Crystal & Symmetry & Case & Theory & Remark & Calculated band gap [eV] & lab value \\
\hline
Mn3PtNi8 & P4/mmm & - & DFT-PBE & - & 0.00 & - \\
LiAlS2 & R3m & on the lattice of LiAlSe2 & LAK & - & 1.87 & - \\
matlockite (PbFCl) & - & - & PBE0@PBE & - & 5.20 & band gap 5.2 eV (single crystal, reflection spectroscopy) \\
RuNi3Ge3Si & Pm & -2.4% biaxial strain in the (001) plane & DFT-PBE & - & 0.00 & - \\
AuSbTe2 & P3m1 & - & WC & - & 0.00 & - \\
rock-salt CsCl & Fm-3m & -1% uniaxial strain along [111] & PW91 & - & 5.07 & unstrained CsCl (Pm-3m): band gap 8.3 eV \\
PbSi5N8 & Pm & - & HSE06@PBE & - & 2.79 & - \\
InAlAsSb & P3m1 & -1% uniaxial strain along [11-20] & DFT (LDA) & - & 0.00 & - \\
Ta2HfC3 & I4/mmm & - & rSCAN & - & 0.00 & - \\
Bi2FeAlO6 & R3 & - & DFT (LDA) & not the ground state & 0.87 & - \\
ordered Sn0.2Si0.8C & P3m1 & - & GW (G0W0@PBE) & - & 1.33 & - \\
HfTiSSe3 & P3m1 & -0.75% uniaxial strain along [11-20] & PBE+D3(BJ) & - & 0.00 & - \\
ZrGe3O8 & C222 & +1% biaxial strain in the (001) plane & RPBE & - & 2.26 & - \\
RbGeBr2I & P4/mmm & at 4 GPa & DFT (r2SCAN) & - & 0.00 & - \\
NbCrPb & P-62m & - & r²SCAN+rVV10 & - & 0.00 & - \\
Ti3Ir3GeSi2 & P-62m & on the lattice of Ti3Co3GeSi2 & SCAN & - & 0.00 & - \\
cubic cesium lead bromide & - & +0.8% uniaxial strain along [111] & DFT-PBE & - & 1.79 & - \\
GeSi2N4 & Pm & +3% shear strain between [010] and [100] & HSE06@PBE & - & 5.01 & - \\
ordered Sn0.25Ge0.125Si0.625 & Cmm2 & - & vdW-DF-cx & - & 0.19 & - \\
InGa3Al4N8 & Pm & - & HSE06@PBE & - & 3.45 & - \\
MnCoNi6 & P4/mmm & +1.6% biaxial strain in the (001) plane, other dimensions held & DFT-PBEsol & - & 0.00 & - \\
AlB3As4 & P-6m2 & - & r²SCAN+rVV10 & - & 0.72 & - \\
YCl & P-3m1 & - & DFT (LDA) & - & 0.00 & - \\
cesium hexabromoplatinate & Fm-3m & on the lattice of Cs2PtI6 & optB88-vdW & - & 1.36 & - \\